First-principles data

| Compound | Symmetry | System | lab value | Functional | Remark | Result |
|---|---|---|---|---|---|---|
| InBAl3N5 | R3m | - | - | PET-MAD-S 1.6 (machine-learned potential) | doubtful: the cell is unstable against strain in DFT | elastic constant C11 214.9 GPa; elastic constant C12 232.2 GPa; elastic constant C13 94.79 GPa; elastic constant C33 494.4 GPa; elastic constant C44 75.60 GPa |
| Pb4SSe2Te | P2/m | +1.6% biaxial strain in the (001) plane, other dimensions held | - | GGA-PBEsol | - | energy relative to the unstrained cell 4.957 meV/atom; mean in-plane stress, positive in tension 1.690 GPa |
| Ga6P2AsSb3 | #156 | - | - | r2SCAN+rVV10 | - | energy of formation -0.28 eV per atom |
| BaPbI | #166 | uniaxial strain ∥ [11-20]: +2% | - | MACE-MPA-0+D3(BJ) (machine-learned potential) | - | lowest optical phonon at the zone centre (negative if imaginary) 35.49 cm⁻¹ |
| La3BiSe3 | C2/m | - | - | r²SCAN | - | volume 36.9 Å³ per atom |
| nickel monosilicide (NiSi) | #129 | fixed PdSi cell | NiSi (Pnma): highest zone-centre phonon = 398 cm⁻¹ (film, Raman scattering at room temperature) | GGA-PBEsol | without LO-TO splitting | top optical phonon 281 cm⁻¹ |
| InAl3Sb2As2 | #8 | (010) plane strained biaxially by +1.6%, remaining dimensions unchanged | - | PET-MAD-S 1.6+D3(BJ) (machine-learned potential) | without LO-TO splitting | top optical phonon 342 cm⁻¹ |
| L10 AuCu | P4/mmm | +2% uniaxial strain along [100], other dimensions held | - | r²SCAN | - | mean distance to the nearest neighbour 2.724 Å; shortest distance from Au to its first shell of neighbours 2.724 Å; longest distance from Au to its first shell of neighbours 2.864 Å |
| BaPbTe2 | #166 | - | - | GGA-PBEsol | - | elastic constant C13 31.18 GPa; elastic constant C33 54.65 GPa; elastic constant C44 33.34 GPa; Poisson's ratio (Hill average) 0.278; longitudinal speed of sound in a polycrystal 3.108 km/s; transverse speed of sound in a polycrystal 1.723 km/s |
| ZrSe | #129 | - | - | r2SCAN+D3(BJ) | - | theoretical band gap 0.00 eV |
| Ba3Lu4O9 | R3 | +0.75% shear strain between [1-100] and [0001] | - | GGA-PBEsol | - | lowest optical phonon at the zone centre (negative if imaginary) 32.80 cm⁻¹; mean electronic relative permittivity 4.402; long-wavelength refractive index (mean over directions) 2.098 |
| K3AgCl4 | #65 | fixed K3NaCl4 cell | - | GW (G0W0 from HSE06) | - | theoretical band gap 6.02 eV |
| NiPd5Ag2 | P2/m | - | - | PET-OMat-S (machine-learned potential) | - | bulk modulus 144 GPa |
| ScAuIn5 | #123 | - | - | r²SCAN | - | volume 23.4 Å³ per atom |
| Pb3ZnS3Te | #6 | - | - | HISS | - | volume 32.1 Å³ per atom |
| rock-salt zirconium mononitride | #225 | -3% (111) biaxial strain | unstrained ZrN (Fm-3m): band gap = 0 eV (a metal, no gap) | r²SCAN | - | theoretical band gap 0.00 eV |
| KAuP2 | #8 | - | - | AM05 | - | energy of formation -0.30 eV per atom |
| ordered Cd0.8Mg0.2Se | #166 | - | - | SevenNet-l3i5 (machine-learned potential) | - | shear modulus (Hill average) 27.57 GPa; Young's modulus (Hill average) 72.34 GPa; elastic constant C11 101.7 GPa; elastic constant C12 45.18 GPa; elastic constant C13 45.76 GPa; elastic constant C33 100.4 GPa |
| Ti4N5 | #87 | - | - | r²SCAN | - | lowest optical phonon at the zone centre (negative if imaginary) 88.94 cm⁻¹ |
| Ge2Sn3S7Se3 | #156 | - | - | r2SCAN+D3(BJ) | - | elastic constant C13 11.60 GPa; elastic constant C33 29.20 GPa; elastic constant C44 9.25 GPa; Poisson's ratio (Hill average) 0.246 |
| Na2ThAs2 | #164 | -1.2% (11-20) biaxial strain | - | PET-OMat-S (machine-learned potential) | - | volume 26.3 Å³ per atom |
| PdB2O4 | #15 | - | - | GGA-PBEsol | without LO-TO splitting | top optical phonon 1112 cm⁻¹ |
| Pb4Cd2Se5Te | #164 | -0.75% (0001) biaxial strain | - | WC | doubtful: the gap is so narrow that the bands may be crossed or inverted | theoretical smallest direct gap 0.284 eV |
| Pt2AgB | #160 | - | - | r²SCAN | - | resistivity times mean free path, ρλ (in the basal plane) 16.30 10⁻¹⁶ Ω m²; resistivity times mean free path, ρλ (along c) 17.05 10⁻¹⁶ Ω m² |